Formula, Space group, lab value, Method, Result
LiC, P-6m2, -, DFT-PBE, mean density of states in a window of roughly ±0.2 eV centred on EF 0.312 states/eV per atom
AlB3As4, P-6m2, -, DFT (LDA), enthalpy of formation 0.71 eV atom⁻¹
HfSnSi2O8, I-4m2, -, DFT-PBE, crystallographic density Dx 6.024 g/cm³; mean nearest-neighbour distance 1.724 Å; lattice constant a 6.621 Å; unit-cell parameter c 6.054 Å; avg. NN distance at the Sn site (8 neighbors) 2.215 Å
CdSnO3, R32, -, DFT-PBE, cell volume per atom 13.3 Å³ per atom
hcp Ag, -, volume = 17.81 Å³/atom (diffraction), SCAN, cell volume per atom 17.1 Å³ per atom
ZnSiP2, Pmn2_1, -, DFT-r2SCAN, energy relative to the I-42d ordering 82.81 meV per atom
α-SnSe, -, band gap = 0.9 eV (orthorhombic), PBE0@PBE, theoretical Eg 1.58 eV
MoWCo4, P-6m2, -, DFT-PBEsol, enthalpy of formation -0.04 eV atom⁻¹